When an ultrathin sheet of chromium(III) oxychloride is calculated with DFT-PBEsol, the ionization potential (IP) is 5.52 eV. When the (100) surface of BaSrTiHfO6 (I-4) (11.4 Å film) is calculated with DFT-PBEsol, the ionization potential (IP) is 6.10 eV. When a (1 1 1) slab of alpha-calcium fluoride (12.7 Å thick film) is calculated with HSE06@PBE, the ionization potential (IP) is 9.86 eV. In the lab, CaF2 (Fm-3m) shows an ionisation energy of 11.96 eV (printed as work function, Fermi energy plus half the gap). When a (1 1 0) slab of zinc-blende mercury selenide (20.0 Å thick film) is calculated with LAK, the ionization potential (IP) is 5.54 eV. As measured, HgSe (F-43m) has an ionisation energy of 5.8 eV (photoelectric threshold). When a (11-20) film of Cs2O (about 8 Å thick, with K for the outermost Cs) is calculated with HSE06@PBE, the ionization potential (IP) is 3.00 eV. When a (0 1 0) slab of In₄O₃Te₃ (#8) (8.3 Å thick film) is calculated with DFT-r2SCAN, the ionization potential (IP) is 5.70 eV. When a (1 1 0) slab of monoclinic indium germanate (10.6 Å thick film) is calculated with optB86b-vdW, the ionization potential (IP) is 7.57 eV. When the (11-20) surface of wurtzite CdS (P63mc) (10.3 Å film) is calculated with PW91, the ionization potential (IP) is 6.10 eV. When CdS (P63mc) is measured, the ionisation energy is 7.21 eV. When a (0 0 1) slab of aluminum phosphate (#4) (9.0 Å thick film) is calculated with DFT-HSE06, the ionization potential (IP) is 9.08 eV. We ran DFT-r2SCAN on a (1 1 0) slab of chalcopyrite BeSnAs₂ (#122) (4.0 Å thick film) and found that its ionization potential (IP) is 5.37 eV. When the (110) surface of zinc-blende CdTe (F-43m) (9.3 Å film) is calculated with LAK, the ionization potential (IP) is 5.53 eV. In the lab, it shows an ionisation energy of 5.78 eV ((110) face). When an ultrathin sheet of Sc₃Sb₅Te₁₂ is calculated with DFT-PBEsol (remark: doubtful), the ionization potential (IP) is 5.04 eV. When an ultrathin sheet of In₄Ga₂TeSe₅ (#8) (2L) is calculated with r2SCAN+D3(BJ), the ionization potential (IP) is 5.69 eV. We ran DFT-PBE on an ultrathin sheet of CrI₂Cl and found that its ionization potential (IP) is 5.89 eV. When an ultrathin sheet of WSSe (#160) (3L) is calculated with RPBE (remark: doubtful), the ionization potential (IP) is 3.63 eV. When an ultrathin sheet of Zr₄S₄TeSe₃ is calculated with DFT-HSE06, the ionization potential (IP) is 6.02 eV. We ran HSE06@PBE on a neutral sulfur monovacancy in a sheet of tin disulfide (supercell of 36 atoms) and found that its ionization potential (IP) is 6.23 eV. We ran WC on a (112̄0) slab of Mg₂Zn₂S₃Se (#156) (7.9 Å thick film) and found that its ionization potential (IP) is 6.12 eV. We ran DFT-PBE on the (100) surface of Ga5P2As2Sb (Imm2) (8.0 Å film) and found that its ionization potential (IP) is 4.65 eV. We ran r2SCAN+rVV10 on a (112̄0) slab of AlBSb₂ (#160) (8.0 Å thick film) and found that its ionization potential (IP) is 4.97 eV. When a (1 0 0) slab of Ga₅PAs₂Sb₂ (#44) (4.2 Å thick film) is calculated with DFT-r2SCAN, the ionization potential (IP) is 5.38 eV. We ran PBE+D3 on an ultrathin sheet of ordered GaSe₀.₅S₀.₅ (#186) (3L) (remark: doubtful) and found that its ionization potential (IP) is 4.89 eV. When a (112̄0) slab of IGZO (#160) (5.0 Å thick film) is calculated with HSE06+D3(BJ)-ATM, the ionization potential (IP) is 6.77 eV. When the (100) surface of CaHfO2Te (I4mm) (3.8 Å film) is calculated with DFT-r2SCAN, the ionization potential (IP) is 4.53 eV. We ran DFT (LDA) on an ultrathin sheet of SnSSe (#164) (2L) and found that its ionization potential (IP) is 6.20 eV. We ran DFT (LDA) on a sheet of W2S3Se (Cm) (1 layer) and found that its ionization potential (IP) is 5.76 eV. We ran DFT-PBEsol on a (1 0 0) slab of ordered GaP₀.₈Sb₀.₂ (#44) (8.0 Å thick film) and found that its ionization potential (IP) is 5.20 eV. When a (0 0 1) slab of B1 zinc oxide (10.7 Å thick film) is calculated with PBE+D3(BJ), the ionization potential (IP) is 5.06 eV. As measured, ZnO (P63mc) has an ionisation energy of 7.3 eV (n-type, photoelectric emission). We ran DFT (LDA) on a sheet of GaTe (R3m) (2 layers) (remark: doubtful) and found that its ionization potential (IP) is 5.09 eV. Measurements on GaTe (C2/m) find an ionisation energy of 4.95 eV. We ran rSCAN on a (0 1 0) slab of ordered Sb₂Se₁.₅Te₁.₅ (#12) (8.3 Å thick film) and found that its ionization potential (IP) is 5.10 eV. We ran LAK on the (010) surface of Ge2BiSbTe5 (Cm) (12.1 Å film) and found that its ionization potential (IP) is 4.55 eV. We ran DFT-HSE06 on the (11-20) surface of ilmenite-type MgSnO3 (R-3) (5.3 Å film) and found that its ionization potential (IP) is 7.91 eV.